Compound	Space group	System	experiment	Functional	Remark	Result
BaPd2P2	I4/mmm	C2/m before relaxation	-	DFT-PBEsol	-	density 7.320 g/cm³; mean distance to the nearest neighbour 2.635 Å; lattice constant a 4.348 Å; lattice constant c 19.78 Å; shortest distance from Pd to another atom 2.421 Å
In3Ga2NSb4	R3m	-	-	DFT-PBE	-	density 5.525 g/cm³; mean distance to the nearest neighbour 2.556 Å; lattice constant a 4.361 Å; lattice constant c 53.92 Å; mean distance from the N site to its 4 nearest neighbours 2.408 Å
TaVO5	Pmn2_1	-	-	DFT-PBEsol	-	density 5.743 g/cm³; mean distance to the nearest neighbour 1.791 Å; lattice constant a 3.735 Å; lattice constant b 3.897 Å; lattice constant c 12.39 Å; mean distance from the V site to its 6 nearest neighbours 1.930 Å
NiZn	R-3m	C2/m before relaxation	-	DFT-PBE	-	density 8.431 g/cm³; mean distance to the nearest neighbour 2.532 Å; lattice constant a 2.642 Å; lattice constant c 12.12 Å; shortest distance from Ni to another atom 2.532 Å
HfSSe	P-3m1	-	a = 3.682 Å (CdI2 type)	PBE+D3(BJ)	-	density 7.011 g/cm³; mean distance to the nearest neighbour 2.601 Å; lattice constant a 3.655 Å; lattice constant c 11.85 Å; mean distance from the Hf site to its 6 nearest neighbours 2.601 Å
SnZnO2	P3m1	-	-	DFT-PBE	-	density 5.451 g/cm³; mean distance to the nearest neighbour 2.088 Å; lattice constant a 3.354 Å; lattice constant c 6.757 Å; mean distance from the Sn site to its 4 nearest neighbours 2.456 Å
ZrTaN2	P-6m2	-	-	DFT-PBE	-	density 9.355 g/cm³; mean distance to the nearest neighbour 2.146 Å; lattice constant a 3.717 Å; lattice constant c 4.453 Å; mean distance from the Ta site to its 5 nearest neighbours 2.178 Å
HfZrVN3	P3m1	-	-	DFT-PBE	doubtful	density 9.201 g/cm³; mean distance to the nearest neighbour 2.192 Å; lattice constant a 3.161 Å; lattice constant c 15.12 Å; mean distance from the V site to its 6 nearest neighbours 2.146 Å
Pd5IrGeSi2	Amm2	-	-	DFT-PBE	-	density 10.55 g/cm³; mean distance to the nearest neighbour 2.459 Å; lattice constant a 3.713 Å; lattice constant b 11.10 Å; lattice constant c 6.516 Å; mean distance from the Ir site to its 12 nearest neighbours 2.810 Å
Ga3Sb2As	I-4m2	-	-	DFT-PBEsol	-	density 5.493 g/cm³; mean distance to the nearest neighbour 2.566 Å; lattice constant a 4.229 Å; lattice constant c 17.84 Å; mean distance from the Sb site to its 4 nearest neighbours 2.624 Å
B2 RuSc	Pm-3m	-	density 7.4 g/cm³ (B2), a = 3.203 Å (experimental lattice constant quoted from earlier work)	DFT-PBEsol	-	density 7.615 g/cm³; mean distance to the nearest neighbour 2.745 Å; lattice constant a 3.170 Å; mean distance from the Sc site to its 8 nearest neighbours 2.745 Å
TiZrS4	P3m1	-	-	PBE+D3(BJ)	-	density 3.633 g/cm³; mean distance to the nearest neighbour 2.488 Å; lattice constant a 3.513 Å; lattice constant c 11.43 Å; mean distance from the Zr site to its 6 nearest neighbours 2.532 Å
Li4GeSiTe6	Cm	-	-	DFT-PBE	-	density 4.012 g/cm³; mean distance to the nearest neighbour 2.618 Å; lattice constant a 7.764 Å; lattice constant b 13.38 Å; lattice constant c 7.122 Å; β of the conventional cell 90.33 °
La7Rh3	P6_3mc	-	a = 10.145, c = 6.434 Å (D10_2 type, X-ray diffraction)	DFT-PBE	-	density 7.180 g/cm³; mean distance to the nearest neighbour 2.909 Å; lattice constant a 10.18 Å; lattice constant c 6.603 Å; mean distance from the Rh site to its 6 nearest neighbours 2.976 Å
cubic copper(I) selenide	-	-	density 6.8 g/cm³ (α), a = 5.84 Å (fluorite type, cation positions deviate slightly from fluorite)	DFT-PBE	-	density 6.872 g/cm³; mean distance to the nearest neighbour 2.529 Å; lattice constant a 5.840 Å; mean distance from the Se site to its 8 nearest neighbours 2.529 Å
cubic perovskite neodymium aluminate	Pm-3m	-	NdAlO3 (R-3c): density 7030 kg/m³	DFT-PBE	-	density 6.840 g/cm³; mean distance to the nearest neighbour 2.037 Å; lattice constant a 3.762 Å; mean distance from the Nd site to its 12 nearest neighbours 2.660 Å
rock-salt tantalum carbide	Fm-3m	+3% [001] uniaxial strain	unstrained TaC (NaCl type, Fm-3m): density 14.5 g/cm³ (X-ray density)	DFT-PBEsol	-	density 14.28 g/cm³; mean distance to the nearest neighbour 2.214 Å; shortest distance from C to its first shell of neighbours 2.214 Å; longest distance from C to its first shell of neighbours 2.288 Å; mean transverse strain -0.348 %
TiWO5	I4mm	-	-	DFT-PBE	-	density 4.169 g/cm³; mean distance to the nearest neighbour 1.860 Å; lattice constant a 5.172 Å; lattice constant c 9.283 Å; mean distance from the Ti site to its 5 nearest neighbours 1.897 Å
CdSO4	Cmcm	-	CdSO4 (Pmn21): density 4.691 g/cm³ (given as specific gravity)	DFT-PBEsol	-	density 4.375 g/cm³; mean distance to the nearest neighbour 1.610 Å; lattice constant a 5.339 Å; lattice constant b 8.274 Å; lattice constant c 7.166 Å; mean distance from the Cd site to its 6 nearest neighbours 2.295 Å
Sn3C2Ge	P3m1	-	-	rev-vdW-DF2	-	density 6.245 g/cm³; mean distance to the nearest neighbour 2.278 Å; lattice constant a 3.792 Å; lattice constant c 19.34 Å; mean distance from the Sn site to its first shell of neighbours 2.268 Å
Ge2Au2Te5	P-3m1	0% unlike-species pairs, P-3m1 ordering	-	DFT-PBEsol	-	density 8.707 g/cm³; mean distance to the nearest neighbour 2.838 Å; lattice constant a 4.101 Å; lattice constant c 30.82 Å
perovskite rubidium manganese fluoride	Pm-3m	+2% isotropic strain within the (001) plane	unstrained RbMnF3 (cubic perovskite, Pm-3m): density 4.317 g/cm³ (300 K, X-ray density)	DFT-PBEsol	-	density 4.300 g/cm³; mean distance to the nearest neighbour 2.283 Å; shortest distance from Rb to its first shell of neighbours 2.982 Å; longest distance from Rb to its first shell of neighbours 3.033 Å; strain normal to the (001) plane -1.510 %
wurtzite indium phosphide	P6_3mc	-	InP (P63mc): a = 4.142, c = 6.801 Å (nanostructure, X-ray diffraction); InP (cubic, F-43m): density 4.79 g/cm³	DFT (r2SCAN)	-	density 4.707 g/cm³; mean distance to the nearest neighbour 2.554 Å; lattice constant a 4.167 Å; lattice constant c 6.841 Å; mean distance from the In site to its 4 nearest neighbours 2.556 Å
Al2GeSiO7	Cm	-	-	DFT-PBE	-	density 3.747 g/cm³; mean distance to the nearest neighbour 1.713 Å; lattice constant a 6.422 Å; lattice constant b 7.881 Å; lattice constant c 4.965 Å; β of the conventional cell 109.8 °
Mn2B	I4/mcm	-	density 7.2 g/cm³ (tetragonal, 298 K), a = 5.148, c = 4.208 Å (CuAl2 type, X-ray diffraction)	DFT-PBEsol	-	density 7.856 g/cm³; mean distance to the nearest neighbour 2.106 Å; lattice constant a 5.012 Å; lattice constant c 4.062 Å; mean distance from the Mn site to its 15 nearest neighbours 2.442 Å
Sc2Au2Sn	P4/mbm	-	-	DFT-PBE	-	density 9.618 g/cm³; mean distance to the nearest neighbour 2.856 Å; lattice constant a 7.656 Å; lattice constant c 3.549 Å; mean distance from the Au site to its 9 nearest neighbours 2.896 Å
CoGe	P63/mmc	-	CoGe (Ni3Sn4 type, C2/m): density 8.24 g/cm³ (pycnometric)	DFT (LDA)	-	density 8.515 g/cm³; mean distance to the nearest neighbour 2.348 Å; lattice constant a 3.440 Å; lattice constant c 5.007 Å; shortest distance from Co to another atom 2.348 Å
HfFeCoNi	P4mm	-	-	DFT-PBEsol	-	density 11.22 g/cm³; mean distance to the nearest neighbour 2.498 Å; lattice constant a 3.120 Å; mean distance from the Hf site to its 12 nearest neighbours 2.729 Å
CoPd2Fe	P2/m	-	-	DFT-PBEsol	-	density 10.47 g/cm³; mean distance to the nearest neighbour 2.622 Å; lattice constant a 4.512 Å; lattice constant b 2.674 Å; lattice constant c 4.566 Å; β of the conventional cell 109.3 °
YGe2SbTe5	P3m1	30% unlike-species pairs, P3m1 ordering	-	rVV10	-	density 5.689 g/cm³; mean distance to the nearest neighbour 2.978 Å; lattice constant a 4.321 Å; lattice constant c 35.88 Å
PtCo7Ge7Si	Cm	-	-	DFT-PBEsol	-	density 9.158 g/cm³; mean distance to the nearest neighbour 2.316 Å; lattice constant a 12.06 Å; lattice constant b 6.444 Å; lattice constant c 5.337 Å; β of the conventional cell 90.41 °
cubic perovskite calcium titanate	-	+1% isotropic strain within the (001) plane	unstrained CaTiO3 (orthorhombic perovskite, Pnma): density 4.03 g/cm³	DFT-PBE	-	density 3.811 g/cm³; mean distance to the nearest neighbour 2.105 Å; shortest distance from O to its first shell of neighbours 1.929 Å; longest distance from O to its first shell of neighbours 1.959 Å; strain normal to the (001) plane -0.559 %